{"compound": "orthorhombic InBAsP", "space_group": "Pmn21", "method": "GGA-PBEsol", "volume [Å³/atom]": 18.7}
{"compound": "tetragonal CaMnBi2", "space_group": "I-4m2", "system": "[100] axis strained by +4.5%, remaining dimensions unchanged", "method": "PET-OMat-S (machine-learned potential)", "energy relative to the unstrained cell [meV/atom]": 11.81, "uniaxial stress, positive in tension [GPa]": 2.927}
{"compound": "defect chalcopyrite zinc gallium sulfide", "space_group": "I-4", "system": "(001) biaxial strain, ε = +1%", "method": "AM05", "hole mass (harmonic mean over directions) [m_e]": 0.466, "energy relative to the unstrained cell [meV/atom]": 0.786, "mean in-plane stress, positive in tension [GPa]": 0.648}
{"compound": "rhombohedral ordered Al0.5InGa0.5O3", "space_group": "R3", "system": "(0001) biaxial strain, ε = -1.5%", "method": "GGA-PBE", "lattice constant a [Å]": 5.208, "lattice constant c [Å]": 14.10, "density [g/cm³]": 6.351, "mean distance to the nearest neighbour [Å]": 1.981, "shortest distance from In to its first shell of neighbours [Å]": 2.086, "longest distance from In to its first shell of neighbours [Å]": 2.293}
{"compound": "Co2BeGa", "space_group": "Fm-3m", "system": "on the lattice of Co2MnGa", "method": "GGA-PBE", "remark": "doubtful", "density of states within about 0.2 eV of the Fermi level [states/eV per atom]": 0.525}
{"compound": "orthorhombic PbH2 (lead(II) hydride)", "space_group": "Pnma", "method": "r²SCAN", "volume [Å³/atom]": 16.8}
{"compound": "trigonal ordered Ge0.375Si0.625", "space_group": "P3m1", "system": "(0001) biaxial strain, ε = -0.5%", "method": "GGA-PBEsol", "lattice constant a [Å]": 3.874, "lattice constant c [Å]": 12.87, "density [g/cm³]": 3.558, "mean distance to the nearest neighbour [Å]": 2.372, "shortest distance from Ge to its first shell of neighbours [Å]": 2.384, "longest distance from Ge to its first shell of neighbours [Å]": 2.463}
{"compound": "zinc-blende AlAs", "space_group": "F-43m", "system": "-1.6% biaxial strain in the (110) plane", "method": "r²SCAN", "hole mass (harmonic mean over directions) [m_e]": 0.274, "energy relative to the unstrained cell [meV/atom]": 6.116, "mean in-plane stress, positive in tension [GPa]": -2.670}
{"compound": "tetragonal Pb2ZrRuO6", "space_group": "P4/mmm", "method": "GGA-PBEsol", "remark": "doubtful", "volume [Å³/atom]": 13.2}
{"compound": "RhAl3Cu2", "space_group": "P4mm", "system": "at 1.5 GPa", "method": "GGA-PBEsol", "density of states within about 0.2 eV of the Fermi level [states/eV per atom]": 0.366}
{"compound": "cubic ordered Ba0.5Sr0.5TiO3", "space_group": "Fm-3m", "method": "GGA-PBE", "calculated band gap [eV]": 1.84, "lab value": "Ba0.5Sr0.5TiO3 (alloy, Pm-3m): optical gap 3.2 eV (film, spin-coated at 8000 rpm on Si, annealed at 850 C, Tauc plot from reflectance)"}
{"compound": "hexagonal Fe3SSe2", "space_group": "P63/mmc", "method": "GGA-PBE", "remark": "doubtful", "density [g/cm³]": 5.604, "mean distance to the nearest neighbour [Å]": 2.161, "lattice constant a [Å]": 3.653, "lattice constant c [Å]": 18.34, "mean distance from the Fe site to its first shell of neighbours [Å]": 2.203}
{"compound": "BaSrZrTiO6", "space_group": "F-43m", "method": "GGA-PBEsol", "static dielectric constant": 177.2}
{"compound": "tetragonal Pb3HfZr2O9", "space_group": "P4/mmm", "system": "constrained to the Ba3HfZr2O9 lattice", "method": "mBJ", "calculated smallest direct gap [eV]": 3.441}
{"compound": "BaTe3", "space_group": "P-421m", "system": "+2.4% uniaxial strain along [100], other dimensions held", "method": "GGA-PBEsol", "remark": "doubtful", "shortest distance from Te to its first shell of neighbours [Å]": 3.000, "longest distance from Te to its first shell of neighbours [Å]": 3.076}
{"compound": "B20 RuGe", "method": "HSE06@PBE", "calculated band gap [eV]": 0.37, "lab value": "band gap 0.15 eV (B20 cubic, ceramic, electrical resistivity)"}
{"compound": "B2 MgLa", "space_group": "Pm-3m", "system": "(001) biaxial strain, ε = -3%", "method": "PBE+D3(BJ)", "volume [Å³/atom]": 28.9, "lab value": "unstrained MgLa (Pm-3m): volume 31.29 Å³/atom (diffraction)"}
{"compound": "Na6SiSe", "space_group": "P-6m2", "method": "SCAN", "calculated band gap [eV]": 0.00}
{"compound": "monoclinic SbSI (antimony sulphoiodide)", "space_group": "P21/m", "system": "under uniaxial strain of -0.5% in the [100] direction", "method": "PET-MAD-S 1.6+D3(BJ) (machine-learned potential)", "uniaxial stress, positive in tension [GPa]": -0.072}
{"compound": "paraelectric lithium metatantalate", "system": "under uniaxial strain of +1% in the [0001] direction", "method": "GGA-PBEsol", "mean transverse strain [%]": -0.288}
{"compound": "rhombohedral ordered InP0.25As0.75", "space_group": "R3m", "method": "LDA", "remark": "doubtful: it includes the strain energy of another functional's geometry", "formation energy [eV/atom]": -0.19}
{"compound": "hexagonal Er2Fe6Co6P7", "space_group": "P-6", "method": "GGA-PBE", "formation energy [eV/atom]": -0.81}
{"compound": "tetragonal NaSbO2 (sodium metaantimonite)", "space_group": "P4mm", "system": "+2% biaxial strain parallel to (110), zero out-of-plane strain", "method": "GGA-PBEsol", "lowest optical phonon at the zone centre (negative if imaginary) [cm⁻¹]": 177.7}
{"compound": "monoclinic ordered MoS1.5Se0.5", "space_group": "Cm", "method": "PBE+D3(BJ)", "remark": "doubtful", "mean electron effective mass [m_e]": 0.61}
{"compound": "LiC", "space_group": "Immm", "system": "+4.5% biaxial strain in the (001) plane", "method": "MACE-MPA-0 (machine-learned potential)", "lowest optical phonon at the zone centre (negative if imaginary) [cm⁻¹]": 255.2}
{"compound": "Bi2InSbTe6", "system": "nanosheet, isotropic in-plane strain of +2%", "method": "optB88-vdW", "remark": "doubtful", "electron affinity [eV]": 4.75}
{"compound": "rhombohedral BaTiO3", "space_group": "R3m", "system": "+2% biaxial strain in the (0001) plane", "method": "GLLB-SC", "calculated smallest direct gap [eV]": 4.801, "lab value": "unstrained BaTiO3 (tetragonal, P4mm): smallest direct gap 3.05 eV (single crystal, 298 K, from k^2 extrapolation, optical absorption edge)"}
{"compound": "HfZrCN", "space_group": "P-6m2", "system": "-3% biaxial strain in the (0001) plane", "method": "MACE-MPA-0 (machine-learned potential)", "energy relative to the unstrained cell [meV/atom]": 40.94, "mean in-plane stress, positive in tension [GPa]": -18.03}
{"compound": "bcc Fe", "space_group": "Im-3m", "method": "r²SCAN", "elastic Debye temperature [K]": 426.1, "lab value": "Debye temperature 467 K (α, bcc)"}
{"compound": "orthorhombic MgPt3O6", "space_group": "Cmmm", "method": "GGA-PBEsol", "volume [Å³/atom]": 11.1}
{"compound": "trigonal MoSSe", "space_group": "P3m1", "system": "(0001) biaxial strain, ε = +3%", "method": "PBE+D3(BJ)", "energy relative to the unstrained cell [meV/atom]": 23.49, "mean in-plane stress, positive in tension [GPa]": 6.716}
{"compound": "monoclinic ordered Sc0.5In0.25Al0.25N", "space_group": "Cm", "system": "at 5 gigapascals", "method": "GGA-PBE", "static dielectric constant": 41.1}